Computed values

1. type-I clathrate Ba₄Cu₃Ge₂₀: DFT-r2SCAN cohesive energy (Ec) 3.93 eV per atom
2. La5Si3 in I4/mcm: LAK lattice parameter along the a axis 8.103 Å, lattice parameter c 14.391 Å; vs lab value: a = 7.95, c = 14.04 Å (Cr5B3 type)
3. trigonal AgSe₂Tl in P-31m: DFT-r2SCAN volume per atom 28.3 Å^3/atom; vs lab value: volume = 28.01 Å³/atom (diffraction)
4. SrCu2O2 in I41/amd: r2SCAN+D4 volume per atom 14.4 Å^3/atom
5. cubic Al₆Ca₄O₁₆W in I-43m: SCAN modulus of elasticity in shear (isotropic) 38.0 GPa, effective isotropic Young modulus Y 100 GPa, Poisson coefficient ν in the isotropic approximation 0.319, elastic stiffness coefficient c11 119 GPa, elastic stiffness coefficient c12 79.4 GPa, elastic stiffness coefficient c13 79.4 GPa
6. fluorite-type H₂Lu in Fm-3m: DFT-r2SCAN volume per atom 10.4 Å^3/atom; vs lab value: volume = 10.62 Å³/atom (diffraction)
7. CrCl2 in Pnnm: DFT-PBE lattice parameter along the a axis 6.388 Å, unit cell dimension b 7.058 Å, lattice parameter c 3.404 Å; vs lab value: a = 6.621, b = 5.957, c = 3.48 Å (diffraction, on the paper's own axes)
8. C15 HoPt₂: DFT (LDA) formation energy from the elements -1.15 eV per atom
9. B33 PdZr: vdW-DF2 formation energy from the elements -0.65 eV per atom; vs lab value: PdZr (Cm): formation enthalpy = -122.6 kJ/mol (high-temperature mixing calorimetry at 1400 K)
10. triclinic Br₅Nb in P-1: DFT-r2SCAN lattice parameter along the a axis 6.709 Å, unit cell dimension b 7.283 Å, lattice parameter c 9.846 Å, unit-cell angle β 90.94 °, unit cell angle ∠(a, b) 116.11 °
11. θ-Al₂Cu: MS2 elastic stiffness coefficient c33 211 GPa, elastic stiffness coefficient c44 33.5 GPa, elastic stiffness coefficient c66 52.8 GPa
12. tetragonal AlGeNa in P4/nmm: MS2 formation energy from the elements -0.20 eV per atom
13. matlockite-type ClFSr: SCAN calculated direct band gap 6.47 eV
14. rhombohedral P₂S₆Sn in R3: SCAN formation energy from the elements -0.35 eV per atom
15. monoclinic CdGe₂Na₂Se₆ in Cc: vdW-DF3-opt2 lattice parameter along the a axis 7.549 Å, unit cell dimension b 13.267 Å, lattice parameter c 12.143 Å, unit-cell angle β 98.25 °
16. cubic O₈W₂Zr in P2₁3, on the r2SCAN structure: HSE06 with spin-orbit coupling calculated band gap Eg 5.16 eV; vs lab value: band gap = 4.0 eV
17. pyrite-type OsSe₂: MS2 volume per atom 17.4 Å^3/atom; vs lab value: volume = 17.52 Å³/atom (diffraction)
18. cubic K₄Si₂₃ in Pm-3n: AM05 lattice parameter along the a axis 10.258 Å; vs lab value: a = 10.3 Å (single crystal)
19. pyrite-type NiSe₂: DFT-r2SCAN formation energy from the elements -0.33 eV per atom; vs lab value: formation enthalpy = -108.9 kJ/mol (298 K, quoted from Gmelin's Handbook of Inorganic Chemistry)
20. chalcopyrite CuGaTe₂: RPBE lattice parameter along the a axis 6.174 Å, lattice parameter c 12.321 Å; vs lab value: a = 6.013, c = 11.92 Å (chalcopyrite)
21. orthorhombic GeTe₄Zr in Cmc2₁: DFT-PBEsol formation energy from the elements -0.52 eV per atom
22. perovskite FeO₃Y: B3LYP static dielectric constant κ 32.0
23. orthorhombic BaOSZn in Cmcm: optB88-vdW volume per atom 19.6 Å^3/atom; vs lab value: volume = 19.47 Å³/atom (240 K, diffraction)
24. monoclinic MnO₃Si in P2₁/c: vdW-DF3-opt2 Mn spin magnetic moment ms 4.05 Bohr magnetons